vdW-DF-cx run on Co2B (I4/mcm, #140) finished: ΔEf = -0.27 eV per atom
PBEsol run on RbCoF3 (Pm-3m), on the r2SCAN+U structure (remark: on the structure from r²SCAN+U) finished: high-frequency relative permittivity = 3.36; vs experiment: electronic permittivity = 2.18 (infrared reflectivity fit)
HSE06 run on Al2SiO4(OH)2 (Pnma) finished: calculated Eg = 7.50 eV
BEEF-vdW run on pyrochlore Hf2La2O7 (remark: without LO-TO splitting) finished: highest Γ-point phonon frequency = 734 1/cm; vs experiment: highest zone-centre phonon = 755 cm⁻¹ (pyrochlore, powder, highest Raman-active mode, F2g, Raman spectroscopy)
BEEF-vdW run on hexagonal La2O2S finished: ΔEf = -3.22 eV per atom; vs experiment: formation enthalpy = -1724 kJ/mol (powder, average of compiled experimental values)
AM05 run on cubic V4GaS8 finished: site-resolved spin magnetic moment of V = 0.09 μ_B; vs experiment: V4GaS8 (rhombohedral lacunar spinel, R3m): ordered moment = 0.22 μB (for V, 1.5 K, powder neutron diffraction)
PBE run on akimotoite (MgSiO3) finished: isotropic shear modulus = 117 GPa, isotropic modulus of elasticity E = 291 GPa, aggregate Poisson's ratio = 0.243, elastic tensor component C11 = 416 GPa, elastic tensor component C12 = 139 GPa, elastic tensor component C13 = 68.7 GPa; vs experiment: shear modulus = 132 GPa (single crystal, Brillouin spectroscopy at room conditions), Poisson's ratio = 0.24 (akimotoite), C11 = 472 GPa (ilmenite, single crystal), C12 = 168 GPa (ilmenite structure, 298 K), C13 = 70 GPa (ilmenite, single crystal); MgSiO3 (phase not stated): Young's modulus = 90 GPa (ceramic)
PBEsol run on hcp Tm (P63/mmc, #194) (remark: 4f moments left out) finished: magnetization M = 0.00 μB/atom; vs experiment: saturation moment per atom = 7.14 μB
PBE0 run on hexagonal Mn3Ge (P63/mmc, #194) finished: cell volume per atom = 16.3 A^3/atom
r2SCANh run on tetragonal GaAgS2 (remark: of the electrons alone, at long wavelengths) finished: optical refractive index = 2.41, birefringence = 0.0575; vs experiment: refractive index = 2.4 (chalcopyrite), size of the birefringence = 0.053 (single crystal, negative uniaxial)
revPBE+D3 run on brucite Mg(OH)2 (P-3m1) (remark: of the electrons alone, at long wavelengths) finished: optical refractive index = 1.63, birefringence = 0.0113; vs experiment: refractive index = 1.566 (brucite, at 589 nm), size of the birefringence = 0.021 (brucite, optically positive)
rev-vdW-DF2 run on MnV2O4 (Fd-3m) finished: ΔEf = -2.18 eV per atom
revPBE run on CoBaF4 (Cmc21, #36) finished: ΔEf = -2.72 eV per atom
r2SCAN0 run on β-GeS2 (P21/c, #14), geometry optimized at the r²SCAN+rVV10 level finished: calculated Eg = 4.42 eV; vs experiment: GeS2 (phase not stated): band gap = 3.4 eV
r2SCAN+rVV10 run on K4GeP4S12 (C2/c, #15) finished: cell volume per atom = 25.3 A^3/atom; vs experiment: volume = 25.91 Å³/atom (293 K, diffraction)
RPBE run on UB4 (P4/mbm) finished: lattice constant a = 7.076 Å, lattice constant c = 3.983 Å; vs experiment: a = 7.075, c = 3.979 Å (UB4 type, X-ray diffraction)
B3LYP run on B2 LuIr (Pm-3m) finished: lattice constant a = 3.386 Å; vs experiment: a = 3.33 Å (CsCl type)
r2SCANh run on Ruddlesden–Popper Sr3Ti2O7 (I4/mmm) finished: ΔEf = -3.42 eV per atom
PBE+D3 run on CaCu5-type Ni5La finished: elastic tensor component C33 = 286 GPa, elastic tensor component C44 = 69.5 GPa, elastic tensor component C66 = 54.2 GPa; vs experiment: C33 = 230 GPa (hexagonal), C44 = 59.9 GPa (hexagonal)
rVV10 run on rock-salt HfN finished: isotropic shear modulus = 144 GPa, isotropic modulus of elasticity E = 364 GPa, aggregate Poisson's ratio = 0.269, elastic tensor component C11 = 562 GPa, elastic tensor component C12 = 114 GPa, elastic tensor component C13 = 114 GPa; vs experiment: shear modulus = 141 GPa (isotropic average), Young's modulus = 420 GPa (ceramic, 298 K, 5% porosity), Poisson's ratio = 0.28 (sound velocity), C11 = 679 GPa (rock salt), C12 = 119 GPa (295 K, neutron scattering)
PBE+D3 run on 211 MAX phase AlNb2C finished: bulk elastic modulus = 188 GPa; vs experiment: bulk modulus = 208 GPa (powder, synchrotron X-ray diffraction in diamond-anvil cell)
vdW-DF-cx run on rock-salt CaTe (Fm-3m) finished: calculated Eg = 1.45 eV; vs experiment: optical gap = 4.1 eV
HSE06 run on Ti3Na2O7 (P21/m, #11) finished: ΔEf = -2.89 eV per atom; vs experiment: formation enthalpy = -3489.5 kJ/mol (298 K)
BLYP run on BaGa2Si2O8 (C2/c) finished: calculated lowest direct bandgap = 3.96 eV
HLE17 run on CsCl-type TlBr, geometry optimized at the r²SCAN+rVV10 level finished: calculated lowest direct bandgap = 2.83 eV; vs experiment: smallest direct gap = 3.05 eV (optical)
vdW-DF3-opt2 run on hexagonal TaB2 finished: isotropic shear modulus = 198 GPa, isotropic modulus of elasticity E = 491 GPa, aggregate Poisson's ratio = 0.237, elastic tensor component C11 = 604 GPa, elastic tensor component C12 = 143 GPa, elastic tensor component C13 = 217 GPa; vs experiment: shear modulus = 228 GPa (powder), Young's modulus = 478 GPa (ceramic, 298 K, extrapolated to zero porosity)
HSE06 run on rock-salt RbH (Fm-3m) finished: calculated Eg = 3.90 eV; vs experiment: optical gap = 4.91 eV (at an unstated temperature, by optical transmission)
LDA run on AgI (F-43m) finished: static εr = 7.3; vs experiment: static permittivity = 7 (zinc blende)
BEEF-vdW run on PtCe (Cmcm, #63) finished: lattice constant a = 3.877 Å, unit-cell parameter b = 11.168 Å, lattice constant c = 4.491 Å; vs experiment: a = 3.884, b = 10.845, c = 4.516 Å (diffraction, on the paper's own axes)
AM05 run on tetragonal SrC2 (I4/mmm) finished: lattice constant a = 4.078 Å, lattice constant c = 6.768 Å; vs experiment: a = 4.11, c = 6.68 Å (tetragonal)
LC-ωPBE run on AgCs2F4 (Cmce, #64), r²SCAN-relaxed geometry finished: calculated Eg = 8.18 eV; vs experiment: AgCs2F4 (phase not stated): optical gap = 2.2 eV (optical absorption)
LAK run on Fe2SrAs2 (I4/mmm, #139) finished: ΔEf = -0.53 eV per atom